Calculated properties

Formula  Space group  System  Functional  Remark  Magnetic moment [μB/atom]  experiment
HfV2S3Se3  P3m1  -  r2SCAN+D3(BJ)  -  0.2  -
L10 CoPt  P4/mmm  +1% uniaxial strain along [001]  DFT-r2SCAN  -  1.2  unstrained CoPt (P4/mmm): net moment = 1.2 μB/atom
Ni2ZrTiO6  R3, No. 146  -  DSH  -  0.4  -
C38-type manganese aluminum germanide  -  -2% uniaxial deformation along [001]  vdW-DF-cx  -  0.6  unstrained MnAlGe (Cu2Sb type, P4/nmm): saturation moment per atom = 0.567 μB (spontaneous moment)
YCo2P2  Fmmm  -  DFT-r2SCAN  -  0.3  -
wolframite nickel tungstate  -  +2% (001) biaxial strain  r2SCAN+rVV10  not the ground state  0.3  -
Mn2PtGe  P4/mmm  -3.6% uniaxial strain along [100]  DFT-HSE06  -  2.1  -
MnPtO4  P-1, No. 2  -  MS0  -  0.0  -
Ca4AlCo3O10  Cm  -  DFT-PBEsol  -  0.3  -
Ba2CrSbO6  Fm-3m, No. 225  +1.5% (111) biaxial strain  DFT-HSE06  -  0.3  -
HfV2S2Se3Te  Cm, No. 8  -  optPBE-vdW  -  0.2  -
Zr2VAl3  R-3m  -2.4% uniaxial strain along [0001]  HSE12s  -  0.3  -